DFT results

tetragonal V7Mo (I4/mmm, No. 139) was studied in r2SCAN, where its DOS within ~0.2 eV of E_F equals 1.506 states/eV per atom.
Within rVV10, HgGeS (P3m1) (+2.4% biaxial strain in the (0001) plane, other dimensions held) is found to have an energy relative to the unstrained structure of 5.885 meV per atom and a mean in-plane stress σ_∥ (positive = tensile) of 1.396 GPa.
rhombohedral Mg2Cd2ZnTe5 (R3m, No. 160) was studied in PET-OMat-S (machine-learned potential), where its VRH shear modulus G equals 13.02 GPa, its aggregate Young's modulus Y (VRH) equals 34.79 GPa, its stiffness matrix element C11 equals 55.63 GPa, its stiffness matrix element C12 equals 26.65 GPa, its stiffness matrix element C13 equals 22.77 GPa and its stiffness matrix element C33 equals 62.46 GPa.
tetragonal Cd5S3Se2 (I-4m2, No. 119) (+1% uniaxial strain along [001]) was studied in DD-RSH-CAM, where its calculated energy band gap equals 2.14 eV.
Within MN15-L, beta-GaSe (P63/mmc) is found to have a calculated minimum direct band gap of 2.048 eV. Measurements on it find a smallest direct gap of 1.97 eV (powder, diffuse reflectance).
Within TPSS, trigonal Ti5VC3 (P31m, No. 157) is found to have a DOS within ~0.2 eV of E_F of 1.041 states/eV per atom.
Within PBEsol, ZnZr3 (Cmcm) (on the lattice of MgZr3) is found to have a ⟨d_NN⟩ of 3.073 Å and an average distance from the Zn site to its 12 nearest neighbors of 3.133 Å.
tetragonal RbGaO2 (I-42d, No. 122) was studied in AM05, where its mean atomic volume equals 16.4 Å3/atom.
rhombohedral NaYIn2Cl6 (R3, No. 146) was studied in EV93, where its electron band mass equals 1.09 m_e.
orthorhombic TiAuAl (Cmcm, No. 63) was studied in HSE06, where its DOS within ~0.4 eV of E_F equals 0.539 states/eV per atom.
orthorhombic SrPd (Cmcm, No. 63) was studied in MACE-MPA-0 (machine-learned potential), where its mean atomic volume equals 28.2 Å3/atom.
Sn6STe5 (P-3m1) (at 3 GPa) was studied in r2SCAN, where its min. optical phonon freq. at Γ (imag. as negative) equals -37.95 cm-1.
TiPtSi (F-43m) (+3% biaxial strain in the (110) plane, other dimensions held) was studied in TASK, where its calculated energy band gap equals 1.00 eV.
Within HSE06, trigonal HgZnSeTe (P3m1, No. 156) (remark: doubtful: it includes the strain energy of another functional's geometry) is found to have a ΔE_f of -0.47 eV per atom.
Within MS1, tetragonal TaFePtPd (I-4m2, No. 119) (+2% biaxial strain in the (001) plane, other dimensions held) is found to have a DOS within ~0.2 eV of E_F of 0.496 states/eV per atom, a mean Fermi speed of 3.881 10⁵ m/s, a spin polarization ratio near the Fermi energy of -33.26 %, a largest on-site spin moment of 2.311 Bohr magnetons, an energy relative to the unstrained structure of 17.91 meV per atom and a mean in-plane stress σ_∥ (positive = tensile) of 9.515 GPa.
Within PBEsol, PtCu3 (Pm-3m) (+2.4% biaxial strain in the (001) plane) (remark: without LO-TO splitting) is found to have a highest phonon wavenumber at q = 0 (without LO–TO splitting) of 238 cm-1.
Within HSE06, orthorhombic lutetium oxide fluoride (Pnma, No. 62) is found to have a calculated energy band gap of 7.13 eV.
Within GW (G0W0 from HSE06), CuIn2PSe2 (I-4m2) (at 4 GPa) is found to have a calculated energy band gap of 0.73 eV.
Within HSE06, tetragonal CdIn2GeAs4 (I-42m, No. 121) is found to have a mean atomic volume of 26.9 Å3/atom.
tetragonal PtAu2Zn (P4mm, No. 99) was studied in LDA (remark: doubtful: it includes the strain energy of another functional's geometry), where its ΔE_f equals -0.20 eV per atom.
tetragonal AuIn5 (P4/mmm, No. 123) was studied in HSE06, where its ΔE_f equals -0.05 eV per atom.
monoclinic Mo3S4Se2 (Cm, No. 8) (on the lattice of Hf3S4Se2) was studied in vdW-DF-cx, where its magnetic moment per atom equals 0.13 μ_B/atom.
Within PBEsol, KBr2 (C2/m) (+4.5% biaxial strain in the (100) plane) is found to have a longest K bond length in the first coordination shell of 3.426 Å and a relative change in the (100) interplanar spacing of -7.011 %.
infinite-layer LaNiO2 was studied in HSE03, where its magnetic moment per atom equals 0.24 μ_B/atom.